DFT results

KLiNaPS4 (I-4, tetragonal) by DFT (r2SCAN) => volume per atom 23 Å³/atom
BK3N2 (R-3c, rhombohedral) by DFT (r2SCAN) => volume per atom 19 Å³/atom
Sr2Au3 (Cmcm) by DFT (r2SCAN) => volume per atom 27 Å³/atom
Mg2Sr3 (P4/mmm, tetragonal) by DFT (r2SCAN) => volume per atom 41 Å³/atom
Er2Mn3Si5 (P4/mnc, tetragonal) by DFT (r2SCAN) => volume per atom 15 Å³/atom [lab value: volume = 15.05 Å³/atom (diffraction)]
Al11CaFe (C2/m, monoclinic) by DFT (r2SCAN) => volume per atom 17 Å³/atom
NbSbTi3 (P-1, triclinic) by DFT (r2SCAN) => volume per atom 18 Å³/atom
LiPt6W (P4/mmm, tetragonal) by DFT (r2SCAN) => volume per atom 15 Å³/atom
Ce3Si2S8Br (C2/c) by DFT (r2SCAN) => volume per atom 24 Å³/atom [lab value: volume = 23.59 Å³/atom (diffraction)]
CrI4K2 (I4/mmm, tetragonal) by r²SCAN+U+rVV10 => volume per atom 40 Å³/atom
Mg2CrB6 (Pbam) by DFT (r2SCAN) => volume per atom 9 Å³/atom
Zr3NiIr2ZnAl2 (Amm2) by DFT (r2SCAN) => volume per atom 17 Å³/atom
SrCuScS3 (Cmcm) by DFT (r2SCAN) => volume per atom 20 Å³/atom
Rh5Al2As (Pbam) by DFT (r2SCAN) => volume per atom 14 Å³/atom
AgInSr2 (Fm-3m, cubic) by DFT (r2SCAN) => volume per atom 32 Å³/atom
F12Fr2Mo3Tl (R-3m, rhombohedral) by r²SCAN+U => volume per atom 19 Å³/atom
C11H11F2NO3 (P21, monoclinic) by r²SCAN+rVV10 => volume per atom 9 Å³/atom
K2MoNa2O12W3 (Amm2, orthorhombic) by r²SCAN+U => volume per atom 12 Å³/atom
AgPdRhSn (F-43m, cubic) by DFT (r2SCAN) => volume per atom 16 Å³/atom
cubic pyrochlore bismuth pyrotitanate by DFT (r2SCAN) => volume per atom 12 Å³/atom
In7Mg (Fm-3m, cubic) by DFT (r2SCAN) => volume per atom 25 Å³/atom
AgNiTi (I4mm, tetragonal) by DFT (r2SCAN) => volume per atom 14 Å³/atom
MnSbTe (P3m1, trigonal) by r²SCAN+rVV10 => volume per atom 25 Å³/atom
As4Ba4Hf (P42/nmc, tetragonal) by r²SCAN+rVV10 => volume per atom 35 Å³/atom